Simulation summary

Selenium substituting for oxygen (Se_O) (3-fold site) in MgNi₄O₈ (#166) (1 in 16) was studied in B3PW91 (remark: not the ground state), where its calculated widest DOS gap near the Fermi level EF equals 1.731 eV, its calculated electronic gap between occupied and empty levels equals 1.731 eV, its net spin magnetic moment per cell equals 4 μB and its maximum spin magnetic moment on a single atom equals 1.697 μB.

The (112̄0) face of CdZn₄S₂Se₃ (#160) (4.0 Å film) was studied in HISS, where its E_vac − E_VBM equals 6.89 eV.

The (112̄0) face of BaPdP (#187) (6.2 Å film) was studied in optB88-vdW, where its work function Φ equals 3.00 eV.

Within hybrid DFT (HSE06), zirconium substituting for hafnium (Zr_Hf) (site 2 of 2) in hafnium(IV) nitride (Hf₃N₄) (#12) (1 in 12) is found to have a calculated widest DOS gap near the Fermi level EF of 1.877 eV and a calculated electronic gap between occupied and empty levels of 1.877 eV. As measured, undoped Hf3N4 (I-43d) has a band gap of 2.05 eV (soft X-ray absorption and emission spectroscopy).